With G0W0@r2SCAN, before the exciton, we obtain for CrVO4-type indium(III) phosphate a calculated G0W0 band gap without excitonic effects of 5.73 eV.

Calculations on Sr2PdSe (R-3m) with r²SCAN yield a shear modulus G of 23 GPa and a Young's modulus of 58 GPa.

With r2SCAN+rVV10, we obtain for NaDyO2 (Fd-3m) (remark: 4f moments left out) a net magnetization of 0.00 Bohr magnetons per atom.

With r²SCAN, we obtain for Sn3Ge(PO4)4 (No. 4) a K0 of 54 GPa.

Calculations on LiCr4Tc(CO)20(C2HNF2)3(CN)F2 (P1) with r2SCAN+rVV10 yield a density of 2.16 g cm⁻³, a decomposition energy (negative if stable) of 539 meV/atom and a cohesive energy of 5.46 eV atom⁻¹.

With r²SCAN, we obtain for BaZr4Ti22Tc24 (No. 123) a specific surface energy of the easiest face in its most favourable termination of 0.39 J/m2 and an electron work function for the energetically most favorable surface orientation and termination of 2.49 eV.

With r²SCAN, we obtain for Cu2Au3Al12Si (C2/m) a K0 of 108 GPa.

With r2SCAN+rVV10, we obtain for CuRhP2O7 (No. 4) a shear modulus G of 48 GPa and a Young's modulus of 120 GPa.

With r²SCAN, we obtain for a (110)-oriented surface of Hf4Pt4InSb3 (No. 215) a surface energy γ of 1.14 J/m2.

Calculations on Na4LiF5 (I4/m) with r2SCAN+rVV10 yield a shear modulus G of 39 GPa and a Young's modulus of 96 GPa.

With r2SCAN+rVV10, we obtain for ordered Sr0.5Ca0.5S (No. 166) a ΔHf of -2.48 eV atom⁻¹.

Calculations on Hf3NbSi4As4 (No. 51) with r²SCAN yield a volume per atom of 17.3 A^3/atom.

Calculations on Pt3Au (No. 160) with r²SCAN yield a volume per atom of 15.8 A^3/atom.

Calculations on the (111) surface of Hf4Ru7As6 (Im-3m) with r²SCAN yield a surface energy γ of 1.59 J/m2.

With r²SCAN, we obtain for a (100)-oriented surface of barium copper sulfur fluoride (No. 129) a surface energy γ of 0.54 J/m2.

With r2SCAN+rVV10, we obtain for PNF2 (Cmc21) a ΔHf of -1.96 eV atom⁻¹.

With r2SCAN+rVV10, we obtain for Sn2(BF4)F3 (No. 62) a calculated energy band gap of 4.72 eV.

With r²SCAN, we obtain for a (100)-oriented surface of IrGa (No. 198) a surface energy γ of 1.72 J/m2.

Calculations on Ti4O4N (I4/m) with r²SCAN yield a shear modulus G of 123 GPa and a Young's modulus of 310 GPa.

With r2SCAN+rVV10, we obtain for Cu2InBS4 (No. 82) a shear modulus G of 39 GPa and a Young's modulus of 103 GPa.

With r²SCAN, we obtain for the (101) surface of MgBeGeO4 (Pnma) a surface energy γ of 1.53 J/m2.

With r²SCAN, we obtain for ε1-Cu3Ge (Pmmn) a ΔHf of 0.01 eV atom⁻¹.

With r²SCAN, we obtain for Cu3Sn (No. 194) a volume per atom of 14.1 A^3/atom. As measured, Cu3Sn (Cmcm) has a volume of 14.27 Å³/atom (293 K, diffraction).

Calculations on Ca4Zr4N7 (No. 160) with r²SCAN yield a ΔHf of -1.61 eV atom⁻¹.

Calculations on lithium nitrate (No. 167) with r²SCAN yield a density of 2.42 g cm⁻³, a decomposition energy (negative if stable) of -268 meV/atom and a cohesive energy of 4.01 eV atom⁻¹. Measurements on it find a density of 2.38 g/cm³ (298 K).

Calculations on CsBa16O16 (No. 65) with PBEsol yield a net magnetization of 0.00 Bohr magnetons per atom.

Calculations on Ba4Cu3O6(O2) (Cmcm) with r²SCAN yield a density of 5.81 g cm⁻³, a decomposition energy (negative if stable) of 50 meV/atom and a cohesive energy of 4.73 eV atom⁻¹.

Calculations on a (001)-oriented surface of InGa2Te3 (No. 12) with r2SCAN+rVV10 yield a surface energy γ of 0.09 J/m2.

With r2SCAN+rVV10, we obtain for a (001)-oriented surface of ordered Mg0.5Cd0.5Te (No. 122) a surface energy γ of 0.54 J/m2.

With r2SCAN+rVV10, we obtain for phosphorus trichloride (No. 62) a ΔHf of -0.87 eV atom⁻¹.

With HSE06 with spin-orbit coupling, we obtain for Ba5SiB2N6 (No. 44) a HSE06 direct–fundamental gap difference including SOC of 0.24 eV and a SOC-induced band gap narrowing (HSE06) of 0.01 eV.

Calculations on half-Heusler ZrNiSb with r²SCAN yield a volume per atom of 19.0 A^3/atom.